β-manganese(IV) oxide; r²SCAN+rVV10; maximum atomic magnetic moment μ_max: 2.38 μB; magnetization: 0.00 T; FM stabilisation energy against the most favourable competing order: -61.4 meV per magnetic atom; vs experiment: ordered moment = 2.34 μB (rutile, for Mn, neutron scattering)